Simulation summary

ScAuIn(101̄0) surface (P6̄2m), 17.6 Å film / hybrid DFT (HSE06) / theoretical band gap: 0.00 eV
ScPd2Pb (Fm-3m), (110) surface, 9.3 Å film / hybrid DFT (HSE06) / theoretical band gap: 0.00 eV
TiTaWAl, (110) thin film, about 12 Å thick, with Cu for the outermost Al / WC / theoretical band gap: 0.00 eV
Au₈Ag, (110) thin film, about 12 Å thick ({100} on the underlying cubic axes), with Pd for the outermost Au / hybrid DFT (HSE06) / theoretical band gap: 0.00 eV
La₃ZnN(112̄0) surface (R3̄c), 14.1 Å film / SCAN+rVV10 / theoretical band gap: 0.00 eV
ScCoC₂(100) surface (P4/nmm), 11.6 Å film / hybrid DFT (HSE06) / theoretical band gap: 0.00 eV
NaTl2CrCl6 (P-3m1), (11-20) surface, 6.9 Å film / hybrid DFT (HSE06) / theoretical band gap: 3.95 eV
Mo₂CoNi₂Si₄(112̄0) surface (P3̄m1), 7.5 Å film / hybrid DFT (HSE06) / theoretical band gap: 0.00 eV
AgZnGa (I4mm), (100) surface, 12.1 Å film / hybrid DFT (HSE06) / theoretical band gap: 0.00 eV
ordered PbSe₀.₅Te₀.₅(110) surface (Pmn2₁), 12.6 Å film / HSEsol (remark: doubtful: the cells may differ in a second way, such as a distortion that only some of them made, so their differences needn't come from the stated change) / theoretical band gap: 0.99 eV; vs expt.: bulk PbSe0.5Te0.5 (alloy, Fm-3m): band gap = 0.3 eV (300 K, optical gap)
NaLiTe (Pnma) / vdW-DF2 / theoretical band gap: 2.47 eV
ordered GaP₀.₅Sb₀.₅ (C2/m) / HISS / theoretical band gap: 0.00 eV
ScU₃Co₆Ge₂ (P3m1) / AM05 / theoretical band gap: 0.00 eV
Sc₄Co₂Au, (0001) thin film, about 14 Å thick (on the ordered crystal's own axes), with Y for the outermost Sc / hybrid DFT (HSE06) / theoretical band gap: 0.00 eV
Ag₃Al(112̄0) surface (P6̄m2), 8.7 Å film / DFT (PBEsol) / theoretical band gap: 0.00 eV
monoclinic EuI₂ / hybrid DFT (HSE06) / theoretical band gap: 3.29 eV